Computed values

At the rMS-RPBEl level, Sr$_2$AuAs in R-3m shows a volume per atom of 34.3 Å³ per atom.
At the GGA-PBEsol level, Ti$_3$ZnC$_2$ MAX phase shows a volume per atom of 12.3 Å³ per atom.
At the SCAN+rVV10 level, 1T-PdS2 in P-3m1 shows a volume per atom of 17.8 Å³ per atom. Experiment gives PdS2 (Pbca) a volume of 18.99 Å³/atom (diffraction).
At the HSE level, NaAlHf2O6 in R3 shows a volume per atom of 11.5 Å³ per atom.
According to PET-OMAD-S (machine-learned potential), BeZnS$_2$ in Cm has a volume per atom of 16.5 Å³ per atom.
According to r²SCAN, NiPd$_4$Bi in C2/m has a volume per atom of 15.7 Å³ per atom.
According to LDA, SrCuGe$_3$ in I4mm has a volume per atom of 18.9 Å³ per atom.
At the r²SCAN level, rutile RuO$_2$ (-1.5% equibiaxial strain in (001)) shows a volume per atom of 10.2 Å³ per atom. When unstrained RuO2 (P42/mnm) is measured, the volume is 10.46 Å³/atom (diffraction).
At the GGA-PBEsol level, BaHfP2O8 in C2/m shows a volume per atom of 14.8 Å³ per atom.
At the GGA-PBEsol level, CdMg$_2$SeTe$_2$ in C222 shows a volume per atom of 27.6 Å³ per atom.
According to LDA, TaMoRhPt in Pmmm has a volume per atom of 14.8 Å³ per atom.
At the MACE-MPA-0 (machine-learned potential) level, Ge5S2SeTe2 in C2/m shows a volume per atom of 23.3 Å³ per atom.
At the HSE level, NiRh2Zn3 in P4/mmm shows a volume per atom of 12.9 Å³ per atom.
At the HSE level, BaIr$_2$Co in R3m shows a volume per atom of 22.9 Å³ per atom.
According to GGA-PBEsol, Ga$_2$TaBiO$_8$ in Cmmm has a volume per atom of 11.3 Å³ per atom.
According to HISS, InBY$_4$Sb$_6$ in Cm has a volume per atom of 32.9 Å³ per atom.
At the r²SCAN level, ZnIn$_2$Te$_2$Se$_2$ in C2 shows a volume per atom of 31.0 Å³ per atom.
According to r²SCAN+rVV10, MgFeF$_6$ in R-3 has a volume per atom of 11.5 Å³ per atom.
At the vdW-DF3-opt2 level, Zn$_4$S$_2$SeTe in R3m shows a volume per atom of 22.5 Å³ per atom.
According to r²SCAN+SOC, Ta$_2$NbAsP$_2$ in Amm2 has a volume per atom of 16.4 Å³ per atom.
At the LDA level, ZrZnGe$_2$ in P4/nmm shows a volume per atom of 16.2 Å³ per atom.
At the r²SCAN+rVV10 level, Ti2Co in I4/mmm shows a volume per atom of 14.3 Å³ per atom. Measurements on Ti2Co (Fd-3m) find a volume of 12.70 Å³/atom (diffraction).
At the PET-OMAD-S (machine-learned potential) level, Ti5Te in Cmmm (at 8 GPa) shows a volume per atom of 15.9 Å³ per atom.
At the LDA level, GaBr2I in P-1 shows a volume per atom of 31.8 Å³ per atom.